{"formula": "Cd4I5Sb", "sg": "Cm", "xc": "DFT (r2SCAN)", "calculated Eg [eV]": 1.97}
{"formula": "BaCdSb2", "sg": "I4/mmm", "xc": "r2SCAN+rVV10", "calculated Eg [eV]": 0.00}
{"formula": "FeVF6", "sg": "R-3", "xc": "DFT (r2SCAN)", "calculated Eg [eV]": 0.30}
{"formula": "Rb2ZnCrF6", "sg": "P4/mmm", "xc": "r2SCAN+U", "calculated Eg [eV]": 1.71}
{"formula": "Br6Cs2Pt", "sg": "P-3m1", "expt.": "Br6Cs2Pt (Fm-3m): optical gap 1.88 eV (powder)", "xc": "hybrid DFT (HSE06)", "calculated Eg [eV]": 2.45}
{"formula": "Mn2FeSbO6", "sg": "R3", "xc": "r2SCAN+U", "calculated Eg [eV]": 1.46}
{"formula": "BaAl2TeSe3", "sg": "Aem2", "xc": "HSEsol", "calculated Eg [eV]": 3.24}
{"formula": "CrO4Ta", "sg": "Cmmm", "expt.": "CrO4Ta (alloy, P42/mnm): band gap 2.82 eV (UV-vis diffuse reflectance)", "xc": "DFT (PBE)", "calculated Eg [eV]": 0.17}
{"formula": "DyRbTe3Zn", "sg": "Cmcm", "xc": "hybrid DFT (HSE06)", "remark": "4f levels left out", "calculated Eg [eV]": 2.10}
{"formula": "Ca2MnSb2", "sg": "Ibam", "xc": "DFT (r2SCAN)", "calculated Eg [eV]": 1.08}
{"formula": "B3O6Sb", "sg": "C2", "xc": "hybrid DFT (HSE06)", "calculated Eg [eV]": 5.24}
{"formula": "K2TiF6", "sg": "P63mc", "xc": "hybrid DFT (HSE06)", "calculated Eg [eV]": 7.33}
{"formula": "Ca3WO6", "sg": "R3", "expt.": "Ca3WO6 (P21/c): band gap 3.6 eV (powder, diffuse reflectance)", "xc": "hybrid DFT (HSE06)", "calculated Eg [eV]": 5.02}
{"formula": "CuNaS", "sg": "P4/nmm", "xc": "hybrid DFT (HSE06)", "calculated Eg [eV]": 1.69}
{"formula": "BHTi", "sg": "R-3m", "xc": "DFT (PBE)", "calculated Eg [eV]": 0.00}
{"formula": "F4InLi", "sg": "P312", "xc": "DFT (r2SCAN)", "calculated Eg [eV]": 5.16}
{"formula": "B6Li3Ni7Zn2", "sg": "C222", "xc": "DFT (r2SCAN)", "calculated Eg [eV]": 0.00}
{"formula": "pyrite-type MgSe2", "sg": "Pa-3", "xc": "DD-RSH-CAM with spin-orbit coupling", "calculated Eg [eV]": 3.00}
{"formula": "CsMg4P3", "sg": "P4/mmm", "xc": "hybrid DFT (HSE06)", "calculated Eg [eV]": 2.03}
{"formula": "Ca2ZnN2", "sg": "I4/mmm", "expt.": "band gap 1.6 eV (crystalline Ca2ZnN2, powder)", "xc": "DD-RSH-CAM with spin-orbit coupling", "calculated Eg [eV]": 2.09}
{"formula": "Na6O7Si2", "sg": "P1", "xc": "hybrid DFT (HSE06)", "calculated Eg [eV]": 4.81}
{"formula": "Cl7CoKTa", "sg": "P4_2/mmc", "xc": "r2SCAN+rVV10", "calculated Eg [eV]": 0.00}
{"formula": "I6Li2Pt", "sg": "R-3", "xc": "hybrid DFT (HSE06)", "calculated Eg [eV]": 1.77}
{"formula": "zinc-blende CdTe", "sg": "F-43m", "expt.": "band gap 1.5 eV (bulk)", "xc": "hybrid DFT (HSE06)", "calculated Eg [eV]": 1.49}